First-principles data

L12 Ag3Au (Pm-3m) | DFT (PBEsol) | lattice constant a: 4.057 Å | density: 12.95 g/cm³ | mean distance to the nearest neighbour: 2.868 Å | shortest distance between two atoms: 2.868 Å
TaAsP (1 0 0) surface (C2/m), 11.9 Å film | DFT (PBE) | work function: 4.78 eV
AlVSe4 (P2/m), two-dimensional structure, 2 layers | PBE+D3(BJ) | magnetic moment: 0.03 μB/atom
WSeTe (P-3m1), two-dimensional structure, 1 layer | rev-vdW-DF2 (remark: doubtful) | electron affinity: 4.09 eV
TiPI (P3m1), two-dimensional structure, 1 layer | hybrid DFT (HSE06) (remark: doubtful) | ionization potential: 5.06 eV
MoCrSi2 (0 0 1) surface (P21), 14.1 Å film | DFT (r2SCAN) | work function: 3.99 eV
InGaAlAs3 (Pmm2) | PET-OMAD-S (machine-learned potential) | formation energy: -0.30 eV/atom
ordered Mg0.2Zn0.8O (I-4) | MACE-MPA-0 (machine-learned potential) | shear modulus (Hill average): 42.35 GPa | Young's modulus (Hill average): 114.3 GPa | elastic constant C11: 171.3 GPa | elastic constant C12: 96.07 GPa | elastic constant C13: 112.1 GPa | elastic constant C33: 155.6 GPa
diamond cubic Si (Fd-3m), (001) surface, 6.8 Å film, hydrogen-capped | hybrid DFT (HSE06) | calculated band gap: 2.44 eV [observed: bulk Si (diamond cubic, Fd-3m): band gap 1.1 eV]
C49 TiSi2 (1 0 0) surface, 3.5 Å film | optB88-vdW (remark: doubtful: it includes the strain energy of another functional's geometry) | surface energy: 2.16 J/m2
InSn (P4/mmm), (110) surface, 11.7 Å film | DFT (r2SCAN) | surface energy: 0.44 J/m2
ordered Ta0.5Nb0.5C (1 1 0) surface (P4/mmm), 6.7 Å film | PET-OMat-S (machine-learned potential) | surface energy: 1.20 J/m2
CsK3Pd2Cl8 (Fmmm) | PET-OMAD-S (machine-learned potential) | transverse speed of sound in a polycrystal: 1.597 km/s | elastic Debye temperature: 169.0 K
ZrGeO4 (I41/a), (001) surface, 7.9 Å film | DFT (PBEsol) | ionization potential: 7.53 eV
KLaTi2O6 (I-42m) | DFT-LDA | calculated band gap: 1.85 eV
beta-GaSe | PET-MAD-S 1.6+D3(BJ) (machine-learned potential) | volume: 24.4 Å³/atom [observed: volume 24.13 Å³/atom (diffraction)]
fcc Au (1 1 1) surface, 11.8 Å film | WC | work function: 5.32 eV [observed: work function 5.3 eV (single crystal, (111) face)]
1T-HfS2, two-dimensional structure, 5 layers | DFT (PBEsol) | electron affinity: 5.39 eV
Al2O3 (R3m) | DFT (PBE) | lattice constant a: 3.040 Å | lattice constant c: 17.53 Å | density: 3.620 g/cm³ | mean distance to the nearest neighbour: 1.886 Å | shortest distance between two atoms: 1.756 Å [observed: Al2O3 (hexagonal, R-3c): density 4 g/cm³]
InGa3As2Sb2 (P3m1), neutral Sb-on-As antisite (next to 3 Ga and 1 In), under +1.6% of biaxial strain in the (0001) plane, 32-atom cell | hybrid DFT (HSE06) | calculated gap between filled and empty levels: 0.000 eV
HfMoP2 (Imm2), (010) surface, 5.1 Å film | DFT (PBEsol) | work function: 4.45 eV
Mo3WS4Se4 (R3m) | rVV10 | calculated band gap: 0.80 eV
PbWS4 (0 0 1) surface (I41/a), 15.5 Å film | DFT (r2SCAN) | ionization potential: 6.27 eV
Ti6AlSiC4 (P-6m2) | DFT (r2SCAN) | density of states within about 0.4 eV of the Fermi level: 0.298 states/eV per atom
wurtzite InAs (10-10) surface, 14.9 Å film | RPBE (remark: doubtful: it includes the strain energy of another functional's geometry) | surface energy: 0.33 J/m2 [observed: InAs (F-43m): surface energy 0.43 J/m² (single crystal, (110) face, indentation)]
WPdSi (0 1 0) surface (Pnma), 5.5 Å film | DFT (PBE) | density of states within about 0.2 eV of the Fermi level: 0.722 states/eV per atom
wurtzite GaP (10-10) surface (P63mc), 13.3 Å film | HSE06@PBE | ionization potential: 5.63 eV [observed: GaP (F-43m): ionisation energy 6.05 eV]
1T-TaS2, two-dimensional structure, 2 layers | rev-vdW-DF2 | cleavage energy: 0.43 J/m2
B2 CoFe (Pm-3m), (110) surface, 12.1 Å film | LDA (VWN) (remark: doubtful: it includes the strain energy of another functional's geometry) | surface energy: 2.79 J/m2
CuPt-ordered GaAlAs2 (R3m), (11-20) surface, 8.0 Å film | DFT (PBE) | electron affinity: 4.00 eV
ordered PdGe0.5Si0.5 (1 0 0) surface (Pmn21), 5.2 Å film | DFT (PBE) | work function: 4.39 eV
HfTaSi (Fmmm), Nb substituting for Ta, 25% Nb | vdW-DF-C09 | density of states within about 0.4 eV of the Fermi level: 0.537 states/eV per atom